{"formula": "Ag2InGaS4", "sg": "I-42m", "xc": "MACE-MPA-0 (machine-learned potential)", "elastic stiffness c44 [GPa]": 24.13, "polycrystalline Poisson's ratio ν (Hill average)": 0.350, "v_L (polycrystal) [km s⁻¹]": 4.138, "speed of sound (shear waves, polycrystal) [km s⁻¹]": 1.986, "Debye temperature from elastic wave velocities [K]": 231.4}
{"formula": "Ta2GaC MAX phase", "sg": "P63/mmc", "case": "-1% biaxial strain in the (0001) plane", "xc": "GAM", "electronic density of states near the Fermi level (within about 0.2 eV) [states/eV per atom]": 0.335, "E_strain [meV/atom]": 3.736, "mean in-plane stress (negative in compression) [GPa]": -4.091}
{"formula": "boron phosphide", "sg": "P6₃/mmc", "xc": "r²SCAN+rVV10", "cell volume per atom [Å³ per atom]": 18, "experiment": "BP (F-43m): volume 11.77 Å³/atom (diffraction)"}
{"formula": "barium acetylide", "sg": "C2/c", "xc": "PET-OMat-S (machine-learned potential)", "G_Hill [GPa]": 11.19, "modulus of elasticity (Hill average) [GPa]": 30.63, "polycrystalline Poisson's ratio ν (Hill average)": 0.369, "v_L (polycrystal) [km s⁻¹]": 3.791, "speed of sound (shear waves, polycrystal) [km s⁻¹]": 1.729, "Debye temperature from elastic wave velocities [K]": 201.5}
{"formula": "HfPt₄Se₇Te₃", "sg": "P3m1", "case": "at the lattice parameters of HfSn₄Se₇Te₃", "xc": "LDA", "electronic density of states near the Fermi level (within about 0.4 eV) [states/eV per atom]": 0.291}
{"formula": "trirutile magnesium tantalate", "case": "(001)-plane biaxial strain: -4.5%", "xc": "GGA-PBEsol", "cell volume per atom [Å³ per atom]": 11, "experiment": "unstrained MgTa2O6 (P42/mnm): volume 11.38 Å³/atom (diffraction)"}
{"formula": "BN₈ScY₆", "sg": "P2/m", "xc": "PET-OMAD-S (machine-learned potential)", "cell volume per atom [Å³ per atom]": 13}
{"formula": "FeZn₆", "sg": "Fm3̄m", "case": "(111) biaxial strain, ε_∥ = +3%, ε_⊥ = 0", "xc": "EV93", "remark": "doubtful", "largest single-site spin moment (m_max) [μ_B]": 1.774}
{"formula": "NbNi₄Ru₂Si₁₀W", "sg": "C2", "xc": "SevenNet-0 (machine-learned potential)", "cell volume per atom [Å³ per atom]": 14}
{"formula": "CGd₂N₂O₂", "sg": "P3̄m1", "case": "(0001)-plane biaxial strain: +0.8%", "xc": "SevenNet-l3i5 (machine-learned potential)", "cell volume per atom [Å³ per atom]": 15}
{"formula": "Fe₃OPt", "sg": "Pm3̄m", "case": "parallel spins", "xc": "GGA-PBEsol", "cell volume per atom [Å³ per atom]": 11}
{"formula": "C₂₆H₁₇F₂NO₄", "sg": "P1̄", "xc": "rVV10", "d_max from O to its first coordination shell [Å]": 1.463}
{"formula": "LuHf2NbO8", "sg": "I-4m2", "xc": "RS-DDH", "computed electronic band gap [eV]": 4.6}
{"formula": "Hg₅Se₄Te₄Zn₃", "sg": "P3m1", "case": "Cm ordered phase, 50% dissimilar pairs", "xc": "GGA-PBEsol", "G_Hill [GPa]": 16.39, "modulus of elasticity (Hill average) [GPa]": 44.24, "total energy with respect to the Cm configuration with 58% unlike-atom pairs [meV/atom]": -7.943, "polycrystalline Poisson's ratio ν (Hill average)": 0.350, "v_L (polycrystal) [km s⁻¹]": 3.139, "speed of sound (shear waves, polycrystal) [km s⁻¹]": 1.509}
{"formula": "Cr3Si-type NiV₃", "xc": "r²SCAN", "electronic density of states near the Fermi level (within about 0.2 eV) [states/eV per atom]": 1.373}
{"formula": "Co₃La₂MnP₄", "sg": "P4̄m2", "xc": "r²SCAN+SOC", "electronic density of states near the Fermi level (within about 0.2 eV) [states/eV per atom]": 0.490}